Computed values

MgSnF6 (Fm-3m) by DD-RSH-CAM -> theoretical E_g (direct) 12.65 eV
MgBe2ZnS4 (P-42m), +2% biaxial strain in the (001) plane, other dimensions held by SOGGA -> theoretical E_g (direct) 3.045 eV
Ba2BeN2 (I4/mmm) by r²SCAN -> theoretical E_g (direct) 1.133 eV
La2Ir2GeSi (P4mm) by r²SCAN+SOC (remark: doubtful: the gap is so narrow that the bands may be crossed or inverted) -> theoretical E_g (direct) 0.445 eV
BaMgC4 (Cmmm), on the lattice of CaMgC4 by HSE12 -> theoretical E_g (direct) 2.622 eV
YNbO4 (C2/m) by N12-SX -> theoretical E_g (direct) 5.702 eV [observed: YNbO4 (monoclinic fergusonite, C2/c): band gap = 4.56 eV (powder, 300 K, diffuse reflectance)]
rock-salt BaTe (Fm-3m) by GW (G0W0@PBE) -> theoretical E_g (direct) 2.871 eV
chalcopyrite GaAlN2, +1.6% biaxial strain in the (100) plane by HSE -> theoretical E_g (direct) 4.061 eV